Calculated properties

Calculations on Nb3Ru2Mo2 (space group R-3m, rhombohedral) with PET-OMat-S (machine-learned potential) yield a formation energy per atom of 0.01 eV per atom.

Calculations on Au3TaS3Te (space group R3m, rhombohedral) with LDA yield a mean atomic volume of 25.3 Å³ per atom.

With r2SCAN, we obtain for Co3Pd2Ge3 (space group P3m1, trigonal) (lattice parameters set to Co3Pd2Ni3 values) a net magnetic moment μ of 0.50 μB per atom.

Calculations on La3YBiSb3 (space group Amm2, orthorhombic) with PET-OMat-S (machine-learned potential) yield a formation energy per atom of -1.17 eV per atom.

With PBEsol, we obtain for Ag3Zn6Ga2BO12 (space group I222, orthorhombic) (ε_biax = +1.5% in the (010) plane) an energy relative to the unstrained structure of 1.728 meV atom⁻¹ and an average in-plane stress (σ_xx + σ_yy)/2 (tensile > 0) of 1.551 GPa.

With PBEsol, we obtain for InSnSb (space group P63mc, hexagonal) a mean atomic volume of 28.7 Å³ per atom.

With PBEsol, we obtain for TiCo6Ge6 (space group P6/mmm) a mean atomic volume of 12.5 Å³ per atom.

Calculations on In2AsSb (space group Cm, monoclinic) with PBEsol yield a mean atomic volume of 31.1 Å³ per atom.

With HSE06, we obtain for MgHfN2 (space group P3m1, trigonal) a bulk modulus K of 185 GPa.

Calculations on lithium hexafluoromolybdate(IV) (space group P312, trigonal) (under biaxial strain of -1.5% in the (0001) plane, other dimensions fixed) with HLE17 yield a net magnetic moment μ of 0.22 μB per atom.

With MACE-MPA-0 (machine-learned potential), we obtain for La4Ga2O (space group I4/mmm) (remark: without LO-TO splitting) a highest Γ-point phonon frequency of 287 cm-1.

Calculations on HfReSe3Te (space group P3m1, trigonal) with rVV10 (remark: without LO-TO splitting) yield a highest Γ-point phonon frequency of 220 cm-1.

Calculations on Cr3As2O8 (space group P-1, triclinic) with PBEsol (remark: not the ground state; without LO-TO splitting) yield a highest Γ-point phonon frequency of 805 cm-1.

With PBEsol, we obtain for MgMnMo2O8 (space group P2, monoclinic) a hole eff. mass (directional harmonic avg.) of 0.910 m₀ and a maximum spin magnetic moment on a single atom of 4.111 μB.

With PBEsol, we obtain for Si2CN4 (space group Aea2, orthorhombic) (+1% uniaxial deformation along [010]) an effective mass of electrons of 0.99 m₀.

With PET-OMat-S (machine-learned potential), we obtain for Nb4W5Co (space group P4/mmm) a min. optical phonon freq. at Γ (imag. as negative) of 41.62 cm-1.

With r2SCAN, we obtain for MgHg7S4Se4 (space group P3m1, trigonal) (ε_biax = +2.4% in the (11-20) plane) an a-axis length of 4.313 angstrom, a c of 28.59 angstrom, a density of 6.933 g/cm3, a mean nearest-neighbour (NN) spacing of 2.608 angstrom, a shortest bond length from Se to its first coordination sphere of 2.622 angstrom and a longest Se–X distance (X = first-shell neighbor) of 2.718 angstrom.

Calculations on Nb2WMo (space group Fm-3m, cubic) with LDA+SOC yield a density of electronic states g(E) within roughly 0.2 eV on either side of the Fermi level of 0.569 states/eV per atom and a mean Fermi velocity ⟨v_F⟩ of 8.153 10⁵ m/s.

With MACE-MPA-0 (machine-learned potential), we obtain for CaMgCu2Sb2 (space group P-3m1, trigonal) a C44 of 15.83 GPa, a Poisson's ratio ν_H in the Hill approximation of 0.329, a polycrystalline longitudinal elastic wave velocity v_l of 3.843 km s⁻¹, a polycrystalline transverse sound velocity of 1.941 km s⁻¹ and a Debye temperature derived from elastic moduli of 232.7 K.

Calculations on rock salt zirconium nitride with PBEsol yield a density of electronic states g(E) within roughly 0.2 eV on either side of the Fermi level of 0.325 states/eV per atom, a mean Fermi velocity ⟨v_F⟩ of 10.38 10⁵ m/s, a Voigt–Reuss–Hill shear modulus of 161.9 GPa, an E_Hill of 404.9 GPa, a C11 of 589.5 GPa and a C12 of 110.1 GPa. When it is measured, the shear modulus is 153 GPa (rock salt, average shear modulus), the Young's modulus is 510 GPa (fcc), the C11 is 471 GPa (295 K, neutron scattering) and the C12 is 88 GPa (rock salt).

Calculations on AlGeP (space group P3m1) with r2SCAN yield an effective mass of electrons of 0.35 m₀.

Calculations on Co3Pd2Pt3 (space group P3m1) with HSE06 yield a density of electronic states g(E) within roughly 0.2 eV on either side of the Fermi level of 0.509 states/eV per atom, a spin polarization around the Fermi energy of -48.11 % and a maximum spin magnetic moment on a single atom of 2.343 μB.

Calculations on WC-type ruthenium monoboride (at p = 6 GPa) with r2SCAN yield a reflectance R at λ = 589 nm of 42.97 %, an optical constant n at 589 nm of 3.374, an imaginary part of the refractive index at 589 nm of 2.129, an optical constant n at 193 nm of 2.438 and an imaginary part of the refractive index at 193 nm of 2.078.

Calculations on Sc5Ir6Al (space group Immm) with r2SCAN yield a density of electronic states g(E) within roughly 0.4 eV on either side of the Fermi level of 0.216 states/eV per atom, a Voigt–Reuss–Hill shear modulus of 93.20 GPa, an E_Hill of 240.3 GPa, a Poisson's ratio ν_H in the Hill approximation of 0.289, a polycrystalline longitudinal elastic wave velocity v_l of 5.088 km s⁻¹ and a polycrystalline transverse sound velocity of 2.770 km s⁻¹.

Calculations on AcCuTeO6 (space group P312) with PBEsol yield a formation energy per atom of -1.71 eV per atom.

Calculations on GaAl4P4As (space group R3m) (+1.2% shear strain between [0001] and [11-20]) with LDA yield a hole eff. mass (directional harmonic avg.) of 0.313 m₀.

With r2SCAN, we obtain for Ba2SeH2 (space group I4/mmm, tetragonal) an effective mass of electrons of 0.50 m₀.

Calculations on Pt2Pd3Ni3 (space group Pmmm, orthorhombic) (lattice parameters set to Fe2Pd3Ni3 values) with r2SCAN (remark: doubtful) yield a Voigt–Reuss–Hill shear modulus of 101.0 GPa, an E_Hill of 271.6 GPa, a Poisson's ratio ν_H in the Hill approximation of 0.344, a polycrystalline longitudinal elastic wave velocity v_l of 5.420 km s⁻¹, a polycrystalline transverse sound velocity of 2.640 km s⁻¹ and a Debye temperature derived from elastic moduli of 378.7 K.

With r2SCAN, we obtain for Ba2Ni3P3 (space group Immm) a density of electronic states g(E) within roughly 0.4 eV on either side of the Fermi level of 0.558 states/eV per atom and a spin polarization around the Fermi energy of -4.95 %.

Calculations on carbon diselenide (space group Pa-3, cubic) with HSE06 yield a calculated band-gap energy of 3.19 eV.

Calculations on C24H16S2 (space group P21/c, monoclinic) (at p = 1 GPa) with LDA yield an effective mass of electrons of 2.07 m₀.

With r2SCAN, we obtain for Mg3Cd2Zn3O8 (space group Cm, monoclinic) (at p = 12 GPa) a longest Zn–X distance (X = first-shell neighbor) of 1.960 angstrom and a relative change in volume ΔV/V_0 of -7.708 %.